Calculated properties

At the DFT-PBEsol level, In$_{2}$GaAl$_{2}$As$_{5}$ (indium gallium aluminum arsenide) (space group Imm2) shows a polycrystalline longitudinal elastic wave velocity v$_{l}$ of 4.744 km s⁻¹, an isotropic aggregate V$_{S}$ of 2.637 km s⁻¹ and a Debye temperature (elastic) of 299.8 K.
At the DFT-PBEsol level, BaLaSn$_{2}$O$_{6}$ (barium lanthanum tin oxide) (space group Fm-3m) shows a polycrystalline longitudinal elastic wave velocity v$_{l}$ of 5.708 km s⁻¹, an isotropic aggregate V$_{S}$ of 3.202 km s⁻¹ and a Debye temperature (elastic) of 435.8 K.
According to DFT-PBEsol, the Nb-Ti-Mo compound NbTiMo$_{4}$ (space group Cmmm) has a polycrystalline longitudinal elastic wave velocity v$_{l}$ of 6.288 km s⁻¹, an isotropic aggregate V$_{S}$ of 3.330 km s⁻¹ and a Debye temperature (elastic) of 443.1 K.
According to PET-OMAD-S+D3(BJ) (machine-learned potential), Cs$_{2}$LiAlCl$_{6}$ (cesium lithium aluminum chloride) (space group Fm-3m) has a polycrystalline longitudinal elastic wave velocity v$_{l}$ of 3.780 km s⁻¹, an isotropic aggregate V$_{S}$ of 2.166 km s⁻¹ and a Debye temperature (elastic) of 250.1 K.
According to DFT-PBEsol, SrSi$_{2}$ (strontium silicide) (space group P4$_{3}$32) has a polycrystalline longitudinal elastic wave velocity v$_{l}$ of 5.508 km s⁻¹, an isotropic aggregate V$_{S}$ of 3.029 km s⁻¹ and a Debye temperature (elastic) of 354.4 K. In experiments on it, the Debye temperature is 380 K (polycrystal, from elastic constants, quoted from Hashimoto et al.).
At the DFT-PBEsol level, the Na-Sr-Cd-Bi compound NaSrCdBi (space group F-43m) shows a polycrystalline longitudinal elastic wave velocity v$_{l}$ of 2.850 km s⁻¹, an isotropic aggregate V$_{S}$ of 1.593 km s⁻¹ and a Debye temperature (elastic) of 170.2 K.
At the DFT-PBEsol level, Ge$_{2}$S$_{2}$SnTe$_{2}$ (space group Cm) shows a polycrystalline longitudinal elastic wave velocity v$_{l}$ of 3.324 km s⁻¹, an isotropic aggregate V$_{S}$ of 1.651 km s⁻¹ and a Debye temperature (elastic) of 188.8 K.
At the SevenNet-0 (machine-learned potential) level, LiTcF$_{6}$ (lithium technetium fluoride) (space group Fm-3m) shows a polycrystalline longitudinal elastic wave velocity v$_{l}$ of 3.483 km s⁻¹, an isotropic aggregate V$_{S}$ of 1.426 km s⁻¹ and a Debye temperature (elastic) of 194.0 K.
At the PET-OMAD-S (machine-learned potential) level, NaAgS (space group F-43m) shows a polycrystalline longitudinal elastic wave velocity v$_{l}$ of 3.747 km s⁻¹, an isotropic aggregate V$_{S}$ of 1.837 km s⁻¹ and a Debye temperature (elastic) of 226.7 K.
At the DFT-PBEsol level, Ti6Ga2BC (space group Fm-3m) shows a polycrystalline longitudinal elastic wave velocity v$_{l}$ of 7.496 km s⁻¹, an isotropic aggregate V$_{S}$ of 4.492 km s⁻¹ and a Debye temperature (elastic) of 608.1 K.
According to optB88-vdW, SnPb$_{3}$Te$_{4}$ (tin lead telluride) (space group Pm-3m) has a polycrystalline longitudinal elastic wave velocity v$_{l}$ of 3.083 km s⁻¹, an isotropic aggregate V$_{S}$ of 1.800 km s⁻¹ and a Debye temperature (elastic) of 180.2 K.
At the DFT-PBEsol level, AsHfP$_{2}$Ta$_{2}$ (space group Amm2) shows a polycrystalline longitudinal elastic wave velocity v$_{l}$ of 5.408 km s⁻¹, an isotropic aggregate V$_{S}$ of 3.132 km s⁻¹ and a Debye temperature (elastic) of 404.8 K.
At the DFT-PBEsol level, SrCaAgSb (strontium calcium silver antimonide) (space group F-43m) shows a polycrystalline longitudinal elastic wave velocity v$_{l}$ of 3.759 km s⁻¹, an isotropic aggregate V$_{S}$ of 2.179 km s⁻¹ and a Debye temperature (elastic) of 237.7 K.
According to DFT-PBEsol, F$_{4}$LuS$_{4}$Sc$_{3}$ (space group I4mm) has a polycrystalline longitudinal elastic wave velocity v$_{l}$ of 6.401 km s⁻¹, an isotropic aggregate V$_{S}$ of 3.529 km s⁻¹ and a Debye temperature (elastic) of 488.2 K.
According to DFT (LDA), tetragonal ordered Cs0.5K0.25Rb0.25CaSb (space group I4mm, #107) has a polycrystalline longitudinal elastic wave velocity v$_{l}$ of 3.011 km s⁻¹, an isotropic aggregate V$_{S}$ of 1.572 km s⁻¹ and a Debye temperature (elastic) of 155.2 K.
At the PET-MAD-S 1.6 (machine-learned potential) level, Fr2NaTlF6 (space group Fm-3m) shows a polycrystalline longitudinal elastic wave velocity v$_{l}$ of 3.284 km s⁻¹, an isotropic aggregate V$_{S}$ of 1.770 km s⁻¹ and a Debye temperature (elastic) of 221.7 K.
According to DFT-PBEsol, Al$_{3}$AsP$_{2}$ (space group Cm) has a polycrystalline longitudinal elastic wave velocity v$_{l}$ of 7.017 km s⁻¹, an isotropic aggregate V$_{S}$ of 3.917 km s⁻¹ and a Debye temperature (elastic) of 469.0 K.
At the DFT-PBEsol level, YSc3As3S (space group Amm2) shows a polycrystalline longitudinal elastic wave velocity v$_{l}$ of 5.934 km s⁻¹, an isotropic aggregate V$_{S}$ of 3.514 km s⁻¹ and a Debye temperature (elastic) of 426.3 K.
At the DFT-PBEsol level, As$_{4}$MgSi$_{2}$Zn (space group Pc) shows a polycrystalline longitudinal elastic wave velocity v$_{l}$ of 5.207 km s⁻¹, an isotropic aggregate V$_{S}$ of 2.831 km s⁻¹ and a Debye temperature (elastic) of 333.8 K.
At the DFT-PBEsol level, B2 ScIr (space group Pm-3m) shows a polycrystalline longitudinal elastic wave velocity v$_{l}$ of 4.706 km s⁻¹, an isotropic aggregate V$_{S}$ of 2.289 km s⁻¹ and a Debye temperature (elastic) of 302.4 K.
At the DFT-PBEsol level, the Cu-Ni-Bi-In compound CuNiBi$_{2}$In$_{8}$ (space group I4/mmm) shows a polycrystalline longitudinal elastic wave velocity v$_{l}$ of 3.025 km s⁻¹, an isotropic aggregate V$_{S}$ of 1.324 km s⁻¹ and a Debye temperature (elastic) of 151.8 K.
At the DFT (LDA) level, SnGe3S8 (space group C2) (remark: doubtful: it relaxed to a cell whose proportions differ from the given one's by over 8%) shows a polycrystalline longitudinal elastic wave velocity v$_{l}$ of 3.606 km s⁻¹, an isotropic aggregate V$_{S}$ of 2.081 km s⁻¹ and a Debye temperature (elastic) of 243.0 K.
At the DFT-PBEsol level, La3Zn3Si2Ge (space group R32) shows a polycrystalline longitudinal elastic wave velocity v$_{l}$ of 5.088 km s⁻¹, an isotropic aggregate V$_{S}$ of 3.120 km s⁻¹ and a Debye temperature (elastic) of 366.0 K.
According to DFT-PBEsol, In$_{3}$AlGaSb$_{5}$ (indium aluminum gallium antimonide) (space group Cm) has a polycrystalline longitudinal elastic wave velocity v$_{l}$ of 3.788 km s⁻¹, an isotropic aggregate V$_{S}$ of 2.096 km s⁻¹ and a Debye temperature (elastic) of 218.6 K.
At the DFT-HSE06 level, HfTa3P4 (space group Pm-3m) shows a polycrystalline longitudinal elastic wave velocity v$_{l}$ of 5.525 km s⁻¹, an isotropic aggregate V$_{S}$ of 3.115 km s⁻¹ and a Debye temperature (elastic) of 407.1 K.
At the DFT-HSE06 level, the Hf-Zr-In compound Hf$_{3}$ZrIn$_{2}$ (space group P-3m1) shows a polycrystalline longitudinal elastic wave velocity v$_{l}$ of 4.118 km s⁻¹, an isotropic aggregate V$_{S}$ of 2.250 km s⁻¹ and a Debye temperature (elastic) of 267.0 K.
According to DFT-PBEsol, In2GaAl3As4Sb2 (space group Cm) has a polycrystalline longitudinal elastic wave velocity v$_{l}$ of 4.480 km s⁻¹, an isotropic aggregate V$_{S}$ of 2.468 km s⁻¹ and a Debye temperature (elastic) of 274.6 K.
At the SevenNet-l3i5 (machine-learned potential) level, the Y-Sc-Zn-In compound YScZnIn (space group F-43m) shows a polycrystalline longitudinal elastic wave velocity v$_{l}$ of 3.934 km s⁻¹, an isotropic aggregate V$_{S}$ of 1.800 km s⁻¹ and a Debye temperature (elastic) of 212.1 K.
According to DFT-PBEsol, TaWGe2Si2 (space group Cmmm) has a polycrystalline longitudinal elastic wave velocity v$_{l}$ of 6.167 km s⁻¹, an isotropic aggregate V$_{S}$ of 3.865 km s⁻¹ and a Debye temperature (elastic) of 518.4 K.
According to DFT-PBEsol, the Pt-Co-Al compound PtCo$_{2}$Al (space group I-4m2) has a polycrystalline longitudinal elastic wave velocity v$_{l}$ of 5.222 km s⁻¹, an isotropic aggregate V$_{S}$ of 2.558 km s⁻¹ and a Debye temperature (elastic) of 370.8 K.
At the DFT-PBEsol level, the Sc-Hf-Zr-Ru compound Sc$_{3}$Hf$_{2}$ZrRu$_{6}$ (space group Immm) shows a polycrystalline longitudinal elastic wave velocity v$_{l}$ of 5.473 km s⁻¹, an isotropic aggregate V$_{S}$ of 2.941 km s⁻¹ and a Debye temperature (elastic) of 386.3 K.
At the DFT-PBEsol level, Ge$_{3}$La$_{4}$Ru$_{4}$Si (space group I4mm) shows a polycrystalline longitudinal elastic wave velocity v$_{l}$ of 4.089 km s⁻¹, an isotropic aggregate V$_{S}$ of 2.226 km s⁻¹ and a Debye temperature (elastic) of 266.9 K.